Simulation summary

We ran DFT (r2SCAN) on Sc5GaN6 in C2/m (+2% biaxial strain in the (001) plane) and found that its harmonic average of the effective mass of holes over crystal directions is 0.423 m₀, its strain energy is 12.96 meV/atom and its average in-plane stress (tensile positive) is 9.306 GPa.
When ordered Ba$_{0.25}$Sr$_{0.75}$Se$_{0.25}$Te$_{0.75}$ in No. 38 (-2% equibiaxial strain in (010)) is calculated with DFT (LDA), the harmonic average of the effective mass of holes over crystal directions is 0.364 m₀.
We ran DFT (LDA) on ordered Hg$_{0.2}$Zn$_{0.8}$S$_{0.6}$Se$_{0.4}$ in No. 44 and found that its harmonic average of the effective mass of holes over crystal directions is 0.245 m₀.
We ran r2SCAN+D3(BJ)-ATM on CsNbO$_{3}$ in No. 160 (remark: doubtful) and found that its harmonic average of the effective mass of holes over crystal directions is 2.335 m₀.
When LiLuO$_{2}$ in No. 141 (+0.75% equibiaxial strain in (110)) is calculated with DFT (r2SCAN), the harmonic average of the effective mass of holes over crystal directions is 1.067 m₀, the strain energy is 0.603 meV/atom and the average in-plane stress (tensile positive) is 1.541 GPa.
We ran DFT (PBEsol) on a sheet of ordered WS$_{1.5}$Te$_{0.5}$ and found that its harmonic average of the effective mass of holes over crystal directions is 0.509 m₀.
When ordered InP$_{0.5}$As$_{0.5}$ in No. 166 is calculated with SCAN+rVV10, the harmonic average of the effective mass of holes over crystal directions is 0.091 m₀.
When Cs$_{3}$RhF$_{6}$ in No. 12 (-1% [010] uniaxial strain) is calculated with DFT (PBEsol) (remark: doubtful), the harmonic average of the effective mass of holes over crystal directions is 9.091 m₀.
When CdZnPbSe$_{4}$ in No. 82 (lattice parameters set to CdZnSnSe$_{4}$ values) is calculated with DFT (r2SCAN), the harmonic average of the effective mass of holes over crystal directions is 0.198 m₀.
When monoclinic AlNbO$_{4}$ in No. 12 is calculated with DFT (r2SCAN) (remark: doubtful), the harmonic average of the effective mass of holes over crystal directions is 2.955 m₀.
We ran TASK on CdGeGa₂O₅ in P3m1, #156 and found that its harmonic average of the effective mass of holes over crystal directions is 1.556 m₀.
When α-Si$_{3}$N$_{4}$ (+5.4% shear deformation between [0001] and [11$\bar{2}$0]) is calculated with DFT (r2SCAN) (remark: doubtful), the harmonic average of the effective mass of holes over crystal directions is 1.373 m₀.
We ran DFT (r2SCAN) on YCuGeS3 in P21/m and found that its harmonic average of the effective mass of holes over crystal directions is 1.148 m₀.
We ran mBJ on Sr2NiWO6 in I4/m (-2% uniaxial strain along [001]) and found that its harmonic average of the effective mass of holes over crystal directions is 0.738 m₀ and its maximum spin magnetic moment on a single atom is 1.796 μ_B. As measured, unstrained Sr2NiWO6 (tetragonal B-site ordered double perovskite, I4/m) has an ordered moment of 1.9 μB (for Ni, 1.5 K, neutron powder diffraction).
We ran GLLB-SC on CuPN$_{2}$ in No. 122 (+1.6% equibiaxial strain in (100)) (remark: doubtful) and found that its harmonic average of the effective mass of holes over crystal directions is 1.756 m₀.
When NaBaLaBr$_{6}$ in No. 143 (under biaxial strain of +1% in the (0001) plane, other dimensions fixed) is calculated with DFT (PBEsol) (remark: doubtful), the harmonic average of the effective mass of holes over crystal directions is 0.847 m₀.
We ran DFT (LDA) on C$_{10}$H$_{6}$Tl$_{2}$F$_{4}$N$_{4}$ in No. 12 (at 2 GPa) (remark: doubtful) and found that its harmonic average of the effective mass of holes over crystal directions is 2.154 m₀.
We ran DFT (PBEsol) on MgNi2O3 in C2/m (remark: doubtful) and found that its harmonic average of the effective mass of holes over crystal directions is 2.107 m₀ and its maximum spin magnetic moment on a single atom is 1.434 μ_B.
When NaLaTi$_{2}$O$_{6}$ in No. 123 is calculated with DFT (r2SCAN) (remark: doubtful), the harmonic average of the effective mass of holes over crystal directions is 1.231 m₀.
We ran DFT (r2SCAN) on Cs$_{2}$PdF$_{3}$I in No. 38 (remark: doubtful) and found that its harmonic average of the effective mass of holes over crystal directions is 1.300 m₀.
When δ-VPO$_{5}$ (+2% [001] uniaxial strain) is calculated with PBEsol+U, the harmonic average of the effective mass of holes over crystal directions is 4.791 m₀.
When ordered Sr$_{0.5}$Ca$_{0.5}$SO$_{4}$ in No. 148 is calculated with LAK, the harmonic average of the effective mass of holes over crystal directions is 2.851 m₀.
We ran DFT (LDA) on GeH$_{4}$ in No. 217 (remark: doubtful) and found that its harmonic average of the effective mass of holes over crystal directions is 1.273 m₀.
When beta-cristobalite SiO$_{2}$ in No. 122 (+4.5% shear deformation between [100] and [001]) is calculated with GLLB-SC (remark: doubtful), the harmonic average of the effective mass of holes over crystal directions is 2.192 m₀.
We ran rev-vdW-DF2 on RhTeCl in C2/m and found that its harmonic average of the effective mass of holes over crystal directions is 1.009 m₀.
When Cu2HgSiSeS2Te in Cm is calculated with DFT (PBEsol) (remark: doubtful), the harmonic average of the effective mass of holes over crystal directions is 0.677 m₀.
We ran DFT (PBEsol) on rhombohedral BiAlO$_{3}$ (+2% equibiaxial strain in (10$\bar{1}$0)) (remark: doubtful) and found that its harmonic average of the effective mass of holes over crystal directions is 2.020 m₀.
When Ag$_{3}$LaGa$_{2}$O$_{6}$ in No. 12 (-1% [100] uniaxial strain) is calculated with DFT (r2SCAN) (remark: doubtful), the harmonic average of the effective mass of holes over crystal directions is 1.579 m₀.
When Cd$_{3}$MgZn$_{2}$Se$_{5}$Te in No. 8 (+1.5% shear deformation between [100] and [010]) is calculated with DFT (PBEsol), the harmonic average of the effective mass of holes over crystal directions is 0.216 m₀, the strain energy is 0.255 meV/atom and the shear stress σ$_{s}$ is 0.203 GPa.
We ran DFT (PBEsol) on Li2HgSnS2Te2 in P1 and found that its harmonic average of the effective mass of holes over crystal directions is 0.699 m₀ and its relative energy vs. Fmm2 ordering is 43.69 meV/atom.
When MgHf2O5 in Cmcm is calculated with DFT (PBEsol) (remark: doubtful), the harmonic average of the effective mass of holes over crystal directions is 1.005 m₀.
When Mg$_{2}$CdSn$_{3}$O$_{6}$ in No. 8 (+2.25% shear deformation between [100] and [010]) is calculated with rev-vdW-DF2 (remark: doubtful), the harmonic average of the effective mass of holes over crystal directions is 0.834 m₀.